| crystal | space group | system | measured | theory | remark | result |
|---|---|---|---|---|---|---|
| AlN | P6_3/mmc | - | AlN (F-43m): smallest direct gap 5.93 eV (film, spectroscopic ellipsometry) | DFT (PBE) | - | calculated smallest direct gap 4.844 eV |
| ZrW2 | Fd-3m | +2.25% biaxial strain in the (001) plane | unstrained ZrW2 (Fd-3m): volume 18.51 Å³/atom (diffraction) | revPBE | - | volume 19.3 Å³ per atom |
| GaAlAs2 | Pmc2_1 | - | - | PBE+D3 | - | calculated smallest direct gap 0.962 eV |
| tetragonal SrRuO3 | I4/mcm | - | SrRuO3 (orthorhombic, Pnma): density 6.484 g/cm³ | DFT (PBE) | - | density 6.322 g/cm³; mean distance to the nearest neighbour 2.116 Å; lattice constant a 5.560 Å; lattice constant c 8.045 Å; shortest distance from Ru to another atom 2.000 Å |
| AuCuIn | Cmcm | +2% biaxial strain in the (001) plane | - | DFT (PBE) | - | lattice constant a 3.326 Å; lattice constant b 14.65 Å; lattice constant c 4.422 Å; density 11.57 g/cm³; mean distance to the nearest neighbour 2.778 Å; shortest distance from Cu to its first shell of neighbours 2.750 Å |
| NaTlIn2C2 | P-6m2 | - | - | PET-MAD-S 1.6 (machine-learned potential) | without LO-TO splitting | top optical phonon 534 cm⁻¹ |
| KCeIrO4 | I4mm | - | - | SevenNet-l3i5 (machine-learned potential) | without LO-TO splitting | top optical phonon 590 cm⁻¹ |
| Mg4SnGeSi2N8 | P1 | - | - | DFT (PBEsol) | - | volume 11.7 Å³ per atom |
| Sn3PO4F3 | R3 | +1% biaxial strain parallel to (0001), zero out-of-plane strain | - | DFT (PBE) | doubtful | hole mass (harmonic mean over directions) 4.423 m_e |
| Ti2HfCN2 | Immm | ε_biax = -2.4% in the (100) plane | - | DFT (PBEsol) | - | lattice constant a 3.109 Å; lattice constant b 4.285 Å; lattice constant c 8.950 Å; density 8.752 g/cm³; mean distance to the nearest neighbour 2.141 Å; shortest distance from N to its first shell of neighbours 2.143 Å |
| RuPt2Ni | P4/mmm | ε_[110] = -3.6%, uniaxial | - | DFT (PBE) | - | lowest optical phonon at the zone centre (negative if imaginary) 101.4 cm⁻¹ |
| LaVO2S | P4/mmm | - | - | DFT (PBE) | - | energy of formation -2.16 eV per atom |
| PbHfH6 | C2/m | - | - | PET-MAD-S 1.6 (machine-learned potential) | - | volume 8.8 Å³ per atom |
| Ti3Pd3GeSi2 | P-62m | -3.6% biaxial strain in the (0001) plane, other dimensions held | - | DFT (r2SCAN) | - | density of states within about 0.2 eV of the Fermi level 0.478 states/eV per atom; energy relative to the unstrained cell 53.89 meV/atom; mean in-plane stress, positive in tension -17.20 GPa |
| fcc Ni | - | - | saturation moment per atom 0.604 μB (extrapolated to 0 K) | DFT (PBE) | - | net moment 0.61 μB per atom |
| NbNi9Al2 | P4/mmm | ε_[100] = -0.75%, uniaxial | - | DFT (PBEsol) | - | volume 11.2 Å³ per atom |
| TaMoSe2Te2 | P-6m2 | - | - | DFT (LDA) | - | volume 22.4 Å³ per atom |
| NiCu | P-6m2 | - | - | BLYP | doubtful: it includes the strain energy of another functional's geometry | energy of formation 0.04 eV per atom |
| PbC7 | P-6m2 | - | - | PBE+D3(BJ) | - | volume 12.9 Å³ per atom |
| defect chalcopyrite ZnGa2Se4 | - | - | - | DFT (r2SCAN) | - | energy of formation -0.77 eV per atom |
| BaSrTi2O6 | P4/mmm | pressurized to 6 GPa | - | PBEsol+U | - | volume 12.0 Å³ per atom |
| SnO | Cmce | relaxed from Cmce form 1 | SnO (tetragonal, P4/nmm): formation enthalpy -286 kJ/mol | rev-vdW-DF2 | - | energy of formation -1.33 eV per atom |
| Ag3BrI2 | P-3m1 | - | - | WC | - | volume 26.1 Å³ per atom |
| HfWO5 | Pm | - | - | DFT (PBEsol) | - | volume 13.6 Å³ per atom |